Compound; Symmetry; System; lab value; Method; Remark; Computed minimum direct band gap [eV]
ordered Zr0.25Ti0.75O2; P2, monoclinic; -; -; HSEsol; -; 4.363
beta-CuCl; -; under biaxial strain of -3% in the (0001) plane; unstrained CuCl (sphalerite, F-43m): band gap 3.4 eV (4.2 K, direct); GGA-PBE; -; 0.638
AgNa2I3; P-3m1, trigonal; under biaxial strain of +1.6% in the (0001) plane; -; HSE06@PBE; -; 3.595
tetragonal ZrO2; -; -1.5% [001] uniaxial strain; ZrO2 (tetragonal, P42/nmc): smallest direct gap 5.87 eV (film, nanostructure, 5 nm layers in Al2O3 nanolaminate, Al2O3 absorption subtracted, optical transmission and reflection); RPBE; -; 4.036
NbCuO3; R-3c, rhombohedral; -; NbCuO3 (C2/m): smallest direct gap 2.09 eV (powder, diffuse reflectance); GGA-PBE; -; 0.373
FeSi-type RuSi; P213, cubic; +1.5% equibiaxial strain in (001), other strain components zero; unstrained RuSi (P213): band gap 0.26 eV (electrical transport); GW (G0W0 from PBE); doubtful: the step to a band edge, which was taken from another method's bands, may not hold here; 0.391
Nb2PbO6; R3, rhombohedral; -; -; PBE0@PBE; -; 5.244
C3Si; P-4m2; -2% biaxial strain in the (001) plane; -; RPBE; -; 1.922
ZrPbO3; Amm2, orthorhombic; under biaxial strain of -0.8% in the (001) plane; -; HSE06@PBE; -; 3.969
α-ReCsO4; -; -; -; PBE0; -; 6.473
ordered Zr0.5Ti0.5O2; Cmmm, orthorhombic; -; Zr0.5Ti0.5O2 (alloy, Pbcn): band gap 3.65 eV (diffuse reflectance at room temperature); HSE03; -; 3.490
Cu2TeS4; -; two-dimensional structure; -; HSEsol; doubtful: the step to a band edge, which was taken from another method's bands, may not hold here; 1.418
alpha-PbO; P4/nmm, tetragonal; under biaxial strain of +2.25% in the (001) plane; unstrained PbO (P4/nmm): smallest direct gap 2.84 eV (300 K, optical absorption); PBE0@PBE; -; 3.877
wurtzite GaP; -; -; GaP (P63mc): band gap 2.19 eV (nanostructure, film, 10 K, photoluminescence excitation); TASK; -; 2.229
CuPt-ordered Ga0.5Al0.5As; R3m, rhombohedral; under biaxial strain of +2% in the (0001) plane; -; HSE06@PBE; -; 0.925
tetragonal perovskite TiBaO3; -; +1% [100] uniaxial strain; unstrained TiBaO3 (P4mm): smallest direct gap 3.05 eV (298 K, optical absorption); GLLB-SC; -; 4.125
SnGeSi2O8; Cmmm; -; -; HSEsol; -; 4.024
GaAlN2; P3m1; +3% biaxial strain in the (0001) plane; -; GGA-PBE; -; 2.451
NaSbSeTe; -; two-dimensional structure, uniaxially strained by +2.4% along a shortest lattice vector; -; HSEsol; -; 0.512
KNCO; R3m, rhombohedral; -; -; HSE06@PBE; -; 6.055
Bi2Te3; R-3m, rhombohedral; -; smallest direct gap 0.18 eV; r2SCAN+D4; -; 0.724
4H-ZnSe; P63mc, hexagonal; -; ZnSe (cubic, F-43m): band gap 2.67 eV (300 K); HSE06@PBE; -; 2.401
In3P2As; P3m1; +0.75% biaxial strain in the (0001) plane; -; GGA-PBEsol; -; 0.272
ZrAg2BaTe4; Cmm2, orthorhombic; +1% [100] uniaxial strain; -; GGA-PBE; -; 1.496